Calculated properties

formula  symmetry  system  theory  remark  highest Γ-point phonon frequency [cm⁻¹]  expt.
WPtSi  Pnma, no. 62  -  PET-OMAD-S (machine-learned potential)  without LO-TO splitting  421  -
AlInGa2O6  P-3m1, no. 164  -  MACE-MPA-0 (machine-learned potential)  without LO-TO splitting  654  -
Cs4HfGeCl12  R-3m, no. 166  -  PET-OMat-S (machine-learned potential)  without LO-TO splitting  315  -
Ga4Te3S  P3m1, no. 156  -  PBE+D3  without LO-TO splitting  291  -
trigonal Te  P3121, no. 152  under uniaxial strain of -0.75% in the [11-20] direction  PBE  without LO-TO splitting  126  unstrained Te (trigonal, P3121): highest zone-centre phonon 140 cm⁻¹ (300 K, Raman scattering)
Al4SbAs3  P-43m, no. 215  +0.75% (001) biaxial strain  r2SCAN  without LO-TO splitting  391  -
2H-WS2  P63/mmc, no. 194  +1.5% (0001) biaxial strain  rVV10  without LO-TO splitting  410  unstrained WS2 (P63/mmc): highest zone-centre phonon 438.3 cm⁻¹ (powder, 300 K, infrared reflectance)
Cd5SSe4  R3m, no. 160  -  MACE-MPA-0 (machine-learned potential)  without LO-TO splitting  252  -
In2S2Se  P-3m1, no. 164  -  PBE+D3(BJ)  without LO-TO splitting  291  -
TiN  Fm-3m  on the lattice of ZrN  PET-MAD-S 1.6 (machine-learned potential)  without LO-TO splitting  273  -
Fe2Ir3PdNi2  Pmm2, no. 25  -  PET-OMat-S (machine-learned potential)  not the ground state; without LO-TO splitting  244  -
CsLiTaNbO6  R3m, no. 160  -  MACE-MPA-0 (machine-learned potential)  without LO-TO splitting  834  -